First-principles data

| Compound | Symmetry | System | Functional | Remark | Result | lab value |
|---|---|---|---|---|---|---|
| CoPt2NiAl4 | #6 | - | PBEsol | - | ΔH_f -0.78 eV/atom | - |
| MnZn3 | #123 | - | RPBE | - | N(E) within ~0.4 eV of E_F 0.423 states/eV per atom; max. atomic spin moment m_s 2.917 μ_B | MnZn3 (α): ordered moment = 2.5 μB (for Mn, neutron diffraction) |
| Pb2BiTaO6 | Amm2 | - | PBEsol | - | theoretical density 8.986 g cm⁻³; average nearest-neighbor distance 2.068 Å; lattice constant a 8.066 Å; b 6.330 Å; unit cell dimension c 6.517 Å; Bi-site bond length averaged over the 6 nearest neighbours 2.318 Å | - |
| YSc3Al2N6 | #5 | under biaxial strain of -2% in the (001) plane | HSEsol | - | calculated direct gap E_g,dir 2.428 eV | - |
| InGa3O6 | #155 | - | PBEsol | - | theoretical density 6.671 g cm⁻³; average nearest-neighbor distance 1.958 Å; lattice constant a 5.136 Å; unit cell dimension c 27.46 Å | - |
| anatase-type ZrO2 | #141 | - | MACE-MPA-0 (machine-learned potential) | - | energy difference ΔE with respect to the fluorite structure -53.66 meV atom⁻¹ | - |
| Sb2S3 | - | sheet, +0.8% in-plane biaxial strain | revPBE+D3(BJ) | - | average electron effective mass 0.25 mₑ | - |
| Ta | #229 | - | PBEsol | - | volume 17.7 Å³ per atom | volume = 18.06 Å³/atom (diffraction) |
| CoNi4Si10 | #71 | - | PBEsol | - | ΔH_f -0.50 eV/atom | - |
| CuAu-type InGaAs2 | - | under biaxial strain of +1.6% in the (001) plane | CHGNet 0.3.0 (machine-learned potential) | - | softest optical mode frequency at q = 0 (negative if unstable) 48.96 cm^-1 | - |
| sinoite (Si2N2O) | - | - | GW (G₀W₀@PBE) | - | calculated direct gap E_g,dir 7.090 eV | - |
| Ba3Hf2SnO9 | #164 | - | PBEsol | - | theoretical density 7.980 g cm⁻³; average nearest-neighbor distance 2.245 Å; lattice constant a 5.871 Å; unit cell dimension c 7.191 Å; Sn-site bond length averaged over the 6 nearest neighbours 2.068 Å | - |
| MgCd2Se3 | P21 | +1% uniaxial strain along [010], other dimensions held | mBJ | - | average electron effective mass 0.22 mₑ | - |
| Zr2N2O | P21/m | -3% biaxial strain in the (001) plane | PET-MAD-S 1.6 (machine-learned potential) | - | softest optical mode frequency at q = 0 (negative if unstable) -109.1 cm^-1 | - |
| Ge5OSe4 | I4/mmm | - | MACE-MPA-0 (machine-learned potential) | - | volume 21.8 Å³ per atom | - |
| CsMgBr3 | P63/mmc | - | PBEsol | - | static dielectric constant 9.1 | - |
| R8 Ge | #148 | under biaxial strain of -0.75% in the (11-20) plane | Tersoff (force field) | - | volume 20.4 Å³ per atom | unstrained Ge (Fd-3m): volume = 22.63 Å³/atom (298 K, diffraction) |
| B20 MnSi | P213 | - | revPBE | - | N(E) within ~0.2 eV of E_F 0.593 states/eV per atom; spin polarization P close to the Fermi level -56.50 %; max. atomic spin moment m_s 1.012 μ_B | ordered moment = 0.4 μB (B20, for Mn, approximate, low-temperature helical phase) |
| CuAl2SnO6 | #164 | - | PBE+D3(BJ) | - | theoretical density 4.990 g cm⁻³; average nearest-neighbor distance 1.909 Å; lattice constant a 3.127 Å; unit cell dimension c 13.06 Å; Cu-site bond length averaged over the 6 nearest neighbours 2.090 Å | - |
| NiClBr | - | sheet | PBEsol | - | net magnetization 0.67 μB per atom | - |
| CaSO4 | #31 | - | PBEsol | - | average electron effective mass 0.52 mₑ | - |
| cubic perovskite PbSnO3 | - | - | LDA (VWN) | - | average electron effective mass 0.24 mₑ | - |
| kalininite (ZnCr2S4) | - | - | RPBE | - | max. atomic spin moment m_s 3.016 μ_B | - |
| YScAlN3 | #12 | - | LDA | doubtful: it includes the strain energy of another functional's geometry | ΔH_f -1.80 eV/atom | - |